Computed values

rutile stannic oxide by revPBE, Reuss's bound, as under hydrostatic pressure => bulk modulus B 156 GPa [lab value: bulk modulus 205 GPa]
fcc copper by r2SCAN+D4 => bulk modulus B 172 GPa [lab value: bulk modulus 140 GPa (fcc)]
kagome-staircase nickel orthovanadate by PBE+U => bulk modulus B 122 GPa [lab value: bulk modulus 139 GPa (orthorhombic, kagome staircase, 298 K, third-order Birch-Murnaghan fit, hydrostatic data to 7.6 GPa, high-pressure powder XRD)]
wurtzite CdS (P63mc) by r2SCAN+D4 => bulk modulus B 62 GPa [lab value: bulk modulus 59 GPa]
LaFe4Sb12 (Im-3) by revPBE => bulk modulus B 82 GPa [lab value: bulk modulus 89 GPa (skutterudite, 298 K, 99% dense)]
smithsonite (zinc carbonate) by DFT-LDA => bulk modulus B 150 GPa [lab value: bulk modulus 124 GPa (compression equation of state)]
ferric oxychloride (Pmmn) by PBE0 => bulk modulus B 22 GPa [lab value: bulk modulus 45 GPa (FeOCl type, 6 K, XRD equation of state)]
holmium orthovanadate (I4_1/amd) by GGA-PBEsol => bulk modulus B 145 GPa [lab value: bulk modulus 143 GPa (powder, high-pressure X-ray diffraction in argon)]
kieserite-type FeSO4·H2O by PBE0 => bulk modulus B 48 GPa [lab value: bulk modulus 45.2 GPa (high-pressure XRD)]
diamond-cubic germanium by vdW-DF3-opt2 => bulk modulus B 62 GPa [lab value: bulk modulus 77.8 GPa]
BaFeSi4O10 (P4/ncc) by LAK => bulk modulus B 92 GPa [lab value: bulk modulus 62 GPa (gillespite I (tetragonal), single crystal, isothermal, static compression)]
potassium iodide (Fm-3m) by r2SCAN0 => bulk modulus B 12 GPa [lab value: bulk modulus 11.76 GPa (298 K, compressibility)]